First-principles data

Q: What does LDA give for Mo<sub>2</sub>NbTa (space group Cmm2) (remark: doubtful: it includes the strain energy of another functional's geometry)?
A: The E<sub>form</sub> is -0.07 eV atom⁻¹.

Q: What does r²SCAN+D3(BJ) give for InCuSn<sub>2</sub> (space group P-6m2)?
A: The E<sub>form</sub> is 0.20 eV atom⁻¹.

Task: estimate the PBEsol result for Al<sub>2</sub>CuRh (space group Fm-3m).
Answer: E<sub>form</sub> -0.63 eV atom⁻¹

Task: estimate the r2SCAN result for MoSiC2 (space group R3m).
Answer: E<sub>form</sub> 0.22 eV atom⁻¹

Q: What does LDA give for CdP<sub>2</sub>O<sub>6</sub> (space group P-31m)?
A: The E<sub>form</sub> is -2.24 eV atom⁻¹.

Q: What does SevenNet-l3i5 (machine-learned potential) give for TiMoN2 (space group P-6m2)?
A: The E<sub>form</sub> is -0.98 eV atom⁻¹.

Task: estimate the r2SCAN result for WTiCSi (space group Pmm2).
Answer: E<sub>form</sub> -0.16 eV atom⁻¹

Q: What does r2SCAN give for LiGaAs (space group P63/mmc)?
A: The E<sub>form</sub> is -0.33 eV atom⁻¹.

Task: estimate the PBEsol result for Ti<sub>3</sub>ZrN<sub>2</sub> (space group Amm2).
Answer: E<sub>form</sub> -1.41 eV atom⁻¹

Task: estimate the PET-MAD-S 1.6 (machine-learned potential) result for HfNb<sub>2</sub>C (space group P6<sub>3</sub>/mmc).
Answer: E<sub>form</sub> -0.43 eV atom⁻¹

Q: What does PBE give for AuCu<sub>3</sub> (space group Fm-3m)?
A: The E<sub>form</sub> is 0.00 eV atom⁻¹.
As measured, AuCu3 (Pm-3m) has a formation enthalpy of -29 kJ/mol (320 K).

Task: estimate the MACE-MPA-0 (machine-learned potential) result for TaW7 (space group Im-3m).
Answer: E<sub>form</sub> -0.05 eV atom⁻¹

Q: What does PET-OMAD-S (machine-learned potential) give for MoWTaP<sub>3</sub> (space group P-6)?
A: The E<sub>form</sub> is -0.77 eV atom⁻¹.

Q: What does LAK give for AlGaInN<sub>3</sub> (space group P3m1)?
A: The E<sub>form</sub> is -0.71 eV atom⁻¹.

Task: estimate the SevenNet-0 (machine-learned potential) result for MoW<sub>2</sub>C<sub>3</sub> (space group P-6m2).
Answer: E<sub>form</sub> -0.09 eV atom⁻¹

Task: estimate the LDA result for L12 Rh<sub>3</sub>Nb.
Answer: E<sub>form</sub> -0.56 eV atom⁻¹

Q: What does PBEsol give for Mo2CSi (space group P-6m2)?
A: The E<sub>form</sub> is -0.17 eV atom⁻¹.

Q: What does rev-vdW-DF2 give for D022-Ga<sub>3</sub>Ti?
A: The E<sub>form</sub> is -0.38 eV atom⁻¹.

Q: What does PBEsol give for TiWC<sub>2</sub> (space group P-4m2)?
A: The E<sub>form</sub> is 0.08 eV atom⁻¹.

Task: estimate the PBE result for AgK<sub>3</sub>Cl<sub>4</sub> (space group Pm-3m).
Answer: E<sub>form</sub> -1.56 eV atom⁻¹

Q: What does PBE give for tetragonal CaSi<sub>2</sub>?
A: The E<sub>form</sub> is -0.36 eV atom⁻¹.
In experiments on CaSi2 (R-3m), the formation enthalpy is -151 kJ/mol.

Task: estimate the LDA result for CaGe<sub>2</sub> (space group P-3m1).
Answer: E<sub>form</sub> -0.54 eV atom⁻¹

Q: What does PBEsol give for ScZrN<sub>2</sub> (space group P4/mmm) (1/1 superlattice)?
A: The E<sub>form</sub> is -2.06 eV atom⁻¹.

Task: estimate the LDA result for MoGeSi (space group I4mm) (remark: doubtful: it includes the strain energy of another functional's geometry).
Answer: E<sub>form</sub> -0.36 eV atom⁻¹